Computed values

In3 S2 Ta1 (R3m); r²SCAN+rVV10; energy of formation -0.67 eV/atom
SmN (P63mc); r²SCAN; volume 18.8 Å³/atom; vs experiment: SmN (Fm-3m): volume 16.08 Å³/atom (diffraction)